Formula	Space group	System	Theory	Cell volume per atom [Å^3/atom]	measured
triclinic AlBrI2	P-1	at 2 gigapascals	rev-vdW-DF2	33.5	-
monoclinic AsS	C2/c	at 3 gigapascals	rev-vdW-DF2	21.5	AsS (C2/c) at ambient pressure: volume = 25.21 Å³/atom (diffraction)
Bi5SbS4Te5	P3m1	+1% biaxial strain in the (0001) plane	r2SCAN+D3(BJ)	30.6	-
trigonal Zr6O2N	P-31m	-	SevenNet-0 (machine-learned potential)	15.7	-
tetragonal AlMg4Se5	I4/mmm	-	r²SCAN	20.4	-
monoclinic RhNiCoSe4	Cm	-	PET-OMat-S (machine-learned potential)	17.2	-
tetragonal Ni7W	I4/mmm	-	EAM (force field)	11.3	-
monoclinic NiPdCoFe	P2/m	-	CHGNet 0.3.0 (machine-learned potential)	12.3	-